Comparing methods with experiment: direct gap

4H-CdI2
- calculated, PBEsol+D3(BJ): 2.29 eV
- calculated, LDA: 2.15 eV
- calculated, HSE06: 3.28 eV
- calculated, GW (G0W0 from PBEsol): 3.43 eV
- calculated, PBEsol: 2.15 eV
- experiment: 3.8 eV (smallest direct gap, at an unstated temperature, by optical reflectivity, on a single crystal)

Hg3Te2Cl2 (I213)
- calculated, r²SCAN: 2.36 eV
- calculated, PBEsol: 1.95 eV
- calculated, HSE06: 2.89 eV
- calculated, SCAN: 2.20 eV
- calculated, LDA: 1.89 eV
- experiment: 2.82 eV (smallest direct gap, 295 K, absorption edge)

hematite (Fe2O3)
- calculated, PBE0: 4.20 eV
- calculated, PBEsol: 0.35 eV
- calculated, r²SCAN: 1.54 eV
- calculated, PBE: 0.58 eV
- calculated, BLYP: 0.57 eV
- experiment: 2.58 eV (smallest direct gap, corundum, photoelectrochemical spectral response)

InBr (Cmcm)
- calculated, PBEsol: 0.94 eV
- calculated, HSE06: 1.68 eV
- calculated, r²SCAN: 1.64 eV
- calculated, PBE0: 2.61 eV
- calculated, GW (G0W0 from PBE): 1.69 eV
- experiment: 2.33 eV (smallest direct gap, 2 K, polarised reflection)